Simulation summary

ordered W₀.₅Mo₀.₅N in Pmc2₁ was studied in GGA-PBEsol (remark: without LO-TO splitting), where its highest zone-center phonon frequency equals 656 cm-1.
Cd5SSe4 in I-4m2 was studied in PET-OMAD-S (machine-learned potential) (remark: without LO-TO splitting), where its highest zone-center phonon frequency equals 257 cm-1.
Within PET-OMat-S (machine-learned potential), CaGa₂ in P6₃/mmc (+1% isotropic strain within the (0001) plane) (remark: without LO-TO splitting) is found to have a highest zone-center phonon frequency of 223 cm-1.
Within GFN1-xTB (tight binding), Bi6TeSe5 in P3m1 (remark: without LO-TO splitting) is found to have a highest zone-center phonon frequency of 216 cm-1.
L12 VRh₃ was studied in SevenNet-0 (machine-learned potential) (remark: without LO-TO splitting), where its highest zone-center phonon frequency equals 186 cm-1.
BN in F-43m (+2.4% uniaxial strain along [110]) was studied in MACE-MPA-0+D3(BJ) (machine-learned potential) (remark: without LO-TO splitting), where its highest zone-center phonon frequency equals 991 cm-1. In experiments on unstrained BN (zinc blende, F-43m), the highest zone-centre phonon is 1055 cm⁻¹ (UV Raman).
Within PET-OMat-S (machine-learned potential), Bi₂FeAlO₆ in R3 (remark: not the ground state; without LO-TO splitting) is found to have a highest zone-center phonon frequency of 666 cm-1.
In₂ZnF₄ in I4/mmm was studied in PET-OMat-S (machine-learned potential) (remark: without LO-TO splitting), where its highest zone-center phonon frequency equals 369 cm-1.
Cs₂LiPb₃I₉ in P3̄m1 was studied in PET-OMAD-S (machine-learned potential) (remark: without LO-TO splitting), where its highest zone-center phonon frequency equals 127 cm-1.
Within r2SCAN meta-GGA, ordered Mg₀.₇₅Zn₀.₂₅O in Pm3̄m (remark: without LO-TO splitting) is found to have a highest zone-center phonon frequency of 532 cm-1.
Within PBE+D3(BJ), epsilon-GaSe (remark: without LO-TO splitting) is found to have a highest zone-center phonon frequency of 310 cm-1. Experiment gives it a highest zone-centre phonon of 308 cm⁻¹ (ε, 298 K, A1' mode, Raman).
Within r2SCAN meta-GGA, hcp La in P6₃/mmc (-0.8% isotropic strain within the (0001) plane) (remark: without LO-TO splitting) is found to have a highest zone-center phonon frequency of 60 cm-1.